Simulation summary

PET-OMAD-S (machine-learned potential) run on VRh8 (I4/mmm), at 3 GPa finished: volume per atom = 13.2 Å3/atom
LDA run on CClN (I4mm, #107) finished: volume per atom = 20.4 Å3/atom; vs observed: CClN (Pmmn): volume = 21.63 Å³/atom (diffraction)
PBEsol run on CaTcF6 (P312) finished: volume per atom = 14.7 Å3/atom
PBEsol run on SnSi2 (P6/mmm, #191) finished: volume per atom = 19.3 Å3/atom
PBEsol run on Mo15Sn2Se19 (R-3c, #167), under biaxial strain of -3% in the (0001) plane finished: volume per atom = 20.7 Å3/atom
r²SCAN+D3(BJ) run on C32H34N2O2Te2 (P-1) finished: volume per atom = 9.2 Å3/atom
HISS run on Zr3Ti3Ir2 (R32, #155) finished: volume per atom = 17.7 Å3/atom
PBEsol run on Hf2ZrVN4 (Pmmm, #47), at 9 gigapascals finished: volume per atom = 10.5 Å3/atom
PET-OMat-S (machine-learned potential) run on Ge7Se6Te (C2/m, #12) finished: volume per atom = 23.4 Å3/atom
PET-OMat-S (machine-learned potential) run on B2NAs (Cm) finished: volume per atom = 10.3 Å3/atom
PET-OMat-S (machine-learned potential) run on TaMo2Si3C6 (P3m1, #156) finished: volume per atom = 11.9 Å3/atom
HSE06 run on MnS (Fm-3m) (remark: not the ground state) finished: volume per atom = 18.0 Å3/atom; vs observed: volume = 17.82 Å³/atom (diffraction)